With PBE, we obtain for InRu₂Zr in Fm3̄m, No. 225 an atomic volume of 17.1 Å³ per atom.
Calculations on HAsO₃ (arsenenic acid) in P4₂nm, No. 102 with r2SCAN+rVV10 yield an atomic volume of 8.1 Å³ per atom.
With r2SCAN, we obtain for Ba₄InNbO₈ in I4₁/amd, No. 141 an atomic volume of 16.6 Å³ per atom.
With r2SCAN+U, we obtain for MnO₂ (manganese(IV) oxide) in P3̄1m, No. 162 an atomic volume of 9.0 Å³ per atom. In experiments on MnO2 (P42/mnm), the volume is 9.25 Å³/atom (diffraction).
Calculations on Cr₂N₃P in Cmc2₁, No. 36 with r2SCAN yield an atomic volume of 10.4 Å³ per atom.
With PBE, we obtain for NdSiTe₃ in R3̄, No. 148 an atomic volume of 38.5 Å³ per atom.
With r2SCAN+U, we obtain for VO₂ (vanadium(IV) oxide) in Amm2, No. 38 an atomic volume of 9.9 Å³ per atom. Measurements on VO2 (P21/c) find a volume of 9.79 Å³/atom (diffraction).
Calculations on CsO₂ (caesium superoxide) in Fmmm, No. 69 with r2SCAN+U yield an atomic volume of 24.0 Å³ per atom. In the lab, CsO2 (I4/mmm) shows a volume of 24.55 Å³/atom (diffraction).
With PBE, we obtain for rhombohedral K₂O₃Sn₂ an atomic volume of 22.5 Å³ per atom. As measured, it has a volume of 21.28 Å³/atom (diffraction).
Calculations on Cl₄CoCs₅F₄ in Cmmm, No. 65 with r2SCAN yield an atomic volume of 29.6 Å³ per atom.
With r2SCAN+U, we obtain for Fe₅Li₄O₂₀Rb₁₀ in Cmc2₁, No. 36 an atomic volume of 16.8 Å³ per atom.
Calculations on CuO₅Ti₂ in C2/c, No. 15 with r2SCAN+U yield an atomic volume of 10.6 Å³ per atom.
Calculations on Ge₂K₃Rh₆Sb₄ in I4/mmm, No. 139 with PBEsol yield an atomic volume of 23.1 Å³ per atom.
With r2SCAN+rVV10, we obtain for Cs2Be2O(P2O7) in C2/m an atomic volume of 14.1 Å³ per atom. Measurements on Cs2Be2O(P2O7) (Pnma) find a volume of 14.15 Å³/atom (diffraction).
With PBE+U, we obtain for Cr4O5(OH)3 in Pm an atomic volume of 8.4 Å³ per atom.
Calculations on Be₂C₂Lu in P3̄m1, No. 164 with r2SCAN yield an atomic volume of 9.9 Å³ per atom.
With r2SCAN, we obtain for HLu₂NbO₆ in P2/c, No. 13 an atomic volume of 11.2 Å³ per atom.
Calculations on UO2(O2)·2H2O in Pnma with r2SCAN+rVV10 yield an atomic volume of 10.8 Å³ per atom.
Calculations on Cl₆Cs₂LiSc in Fm3̄m, No. 225 with PBE0 yield an atomic volume of 27.5 Å³ per atom. Experimentally, Cl6Cs2LiSc (R-3m) has a volume of 27.66 Å³/atom (diffraction).
With r2SCAN, we obtain for B₃Li in P4/mbm, No. 127 an atomic volume of 9.2 Å³ per atom.
Calculations on BMnNdNi₃ in P6/mmm, No. 191 with r2SCAN yield an atomic volume of 13.4 Å³ per atom.
With r2SCAN, we obtain for PbTh in P4/mmm, No. 123 an atomic volume of 30.3 Å³ per atom. In the lab, PbTh (I41/amd) shows a volume of 29.15 Å³/atom (diffraction).
Calculations on Li₂SmTl₄ in Pmma, No. 51 with r2SCAN yield an atomic volume of 23.8 Å³ per atom.
With PBE, we obtain for Fe2NiBe3 in P63/mmc an atomic volume of 9.2 Å³ per atom.
Calculations on MnN₄Zr₃ in Pm3̄m, No. 221 with r2SCAN yield an atomic volume of 11.8 Å³ per atom.
Calculations on Br₄H₂Sr₃ in P2₁/m, No. 11 with PBE yield an atomic volume of 26.6 Å³ per atom.
With r2SCAN+U+rVV10, we obtain for Br₆MnNiTl₂ in P4/mbm, No. 127 an atomic volume of 27.4 Å³ per atom.
With r2SCANh, we obtain for H₄Na₂Pt in I4/mmm, No. 139 an atomic volume of 12.8 Å³ per atom. As measured, it has a volume of 13.49 Å³/atom (diffraction).
With r2SCAN+rVV10, we obtain for Cs₂F₂O₂Sn in I4/mmm, No. 139 an atomic volume of 18.3 Å³ per atom.
With r2SCAN, we obtain for CoMnNi in P4/nmm, No. 129 an atomic volume of 11.8 Å³ per atom.
With PBE, we obtain for CaB₂O₄ (calcium metaborate) in Cc, No. 9 an atomic volume of 9.2 Å³ per atom. Experimentally, CaB2O4 (Pccn) has a volume of 10.35 Å³/atom (diffraction).
Calculations on O₃Rb₄Zn in C2/c, No. 15 with PBE yield an atomic volume of 24.1 Å³ per atom.